Calculated properties

Within HSE, AgInSeS [R-3m] (2 + 2 superlattice) is found to have a cell volume per atom of 21.4 Å³ per atom.
Within HSE, Al2AsSb [#113] (periodic 2/2 multilayer) is found to have a formation enthalpy of -0.37 eV per atom.
AgAl2BrS3 [#8] was studied in r2SCANh, where its calculated electronic band gap equals 3.33 eV.
Within WC, S2Sn [#122] is found to have a formation enthalpy of -0.31 eV per atom. Measurements on S2Sn (hexagonal, P-3m1) find a formation enthalpy of -153.6 kJ/mol (298.15 K).
Within r²SCAN, Co2SiY [#63] is found to have a formation enthalpy of -0.50 eV per atom.
CaMgO6Sn2 [#38] (periodic 1/1 multilayer) was studied in r²SCAN, where its electron band mass equals 0.30 m0.
Ta8MnFeP2 [P422] (1 + 1 superlattice) was studied in r²SCAN (remark: doubtful: it includes the strain energy of another functional's geometry), where its formation enthalpy equals -0.34 eV per atom.
Ba2CuO3 [#71] was studied in HSE, where its calculated electronic band gap equals 0.00 eV.
Ag2BaMg3 [#191] was studied in r²SCAN, where its formation enthalpy equals -0.18 eV per atom.
Within HSE, BaCuO3Sr [#59] (periodic 2/2 multilayer) (remark: doubtful) is found to have a net magnetic moment μ of 0.04 μ_B/atom.
Within mBEEF, an atomically thin sheet of InSb2Se (2L, parallel orientation, Sb eclipsing Sb) (remark: doubtful) is found to have a work function of 5.52 eV.
CdSn2Te4Zn [#156] (periodic 1/1 multilayer) was studied in rev-vdW-DF2, where its formation enthalpy equals -0.19 eV per atom.
Within r2SCAN+SOC, Cu3Pd [#139] is found to have a cell volume per atom of 12.4 Å³ per atom. Experiment gives Cu3Pd (P4/mmm) a volume of 12.50 Å³/atom (diffraction).
PtCu3 [I4/mmm] was studied in PET-OMat-S (machine-learned potential), where its formation enthalpy equals -0.14 eV per atom. In experiments on PtCu3 (Pm-3m), the formation enthalpy is -43.2 kJ/mol.
Within DFT-LDA, NiPtGe4 [P2/m] (1 + 1 superlattice) (remark: doubtful: it includes the strain energy of another functional's geometry) is found to have a formation enthalpy of -0.28 eV per atom.
LaNiSnN [P4/nmm] was studied in PBEsol+DMFT, where its largest local d moment surviving at long times in the paramagnet equals 0.074 Bohr magnetons, its largest instantaneous d-electron local moment equals 0.943 Bohr magnetons and its quasiparticle mass enhancement factor m*/m_b equals 1.209.
Si2SnGe [P-4m2] (1 + 1 superlattice) was studied in r²SCAN, where its bulk modulus K equals 73 GPa.
BiRu3SbTi2 [#160] (periodic 1/1 multilayer) was studied in PBEsol0, where its calculated electronic band gap equals 1.66 eV.
BLiSe2 [#122] was studied in DSH, where its median optical transition energy E_med equals 7.282 eV.
Within GGA-PBEsol, Au3GaLa4 [#25] is found to have an a of 3.995 angstrom, a length of lattice vector b of 4.669 angstrom, a lattice constant c of 11.42 angstrom, a density of 9.484 g cm⁻³, a ⟨d_NN⟩ of 3.060 angstrom and an average distance from La to its 7 nearest neighbors of 3.170 angstrom.
B3Nb2 [#63] was studied in RPA@r2SCAN (remark: doubtful: it includes the strain energy of another functional's geometry), where its formation enthalpy equals -0.80 eV per atom.
BaCa2In2Zn2 [#166] was studied in PET-MAD-S 1.6 (machine-learned potential), where its G_H equals 20.57 GPa, its E_VRH equals 50.81 GPa, its elastic stiffness constant C11 equals 73.94 GPa, its elastic stiffness constant C12 equals 20.59 GPa, its elastic stiffness constant C13 equals 17.25 GPa and its elastic stiffness constant C33 equals 41.42 GPa.
Within mBEEF, Pt2Mo-type MoNi2 [#71] is found to have a calculated electronic band gap of 0.00 eV.
Sr2Y2O4IBr [P4mm] (1 + 1 superlattice) was studied in HSE, where its cell volume per atom equals 22.2 Å³ per atom.
SSe2TeZr8 [#8] (periodic 1/1 multilayer) was studied in DFT-LDA, where its DOS near E_F (about ±0.4 eV) equals 0.599 states/eV per atom.
Within MACE-MPA-0 (machine-learned potential), Al6FeLa2Ru [#123] (periodic 1/1 multilayer) is found to have a cell volume per atom of 20.2 Å³ per atom.
Within SevenNet-0 (machine-learned potential), Cu4LaMg2Sm [#164] (periodic 2/2 multilayer) is found to have a bulk modulus K of 63 GPa.
Within TASK, Li2NbO4Ta [#164] (periodic 2/2 multilayer) is found to have a hole effective mass m_h* harmonically averaged over directions of 0.834 m0.
Within SevenNet-0 (machine-learned potential), Ba2Ge4NiPtRu2 [#115] (periodic 2/2 multilayer) (remark: doubtful: it relaxed to a cell whose proportions differ from the given one's by over 8%) is found to have a formation enthalpy of -0.60 eV per atom.
Within GGA-PBEsol, RuPtCuAl3 [Cmmm] (1 + 1 superlattice) is found to have a DOS near E_F (about ±0.4 eV) of 0.368 states/eV per atom.
GaSb was studied in r²SCAN, where its a equals 6.134 angstrom, its density equals 5.511 g cm⁻³, its ⟨d_NN⟩ equals 2.656 angstrom and its average distance from Sb to its 4 nearest neighbors equals 2.656 angstrom. In experiments on GaSb (F-43m), a = 6.12 Å (zincblende, 293 K) and the density is 5.65 g/cm³ (sphalerite, X-ray density).
Within OFR2, CsCl-type RhIn [Pm-3m] is found to have a DOS near E_F (about ±0.4 eV) of 0.504 states/eV per atom.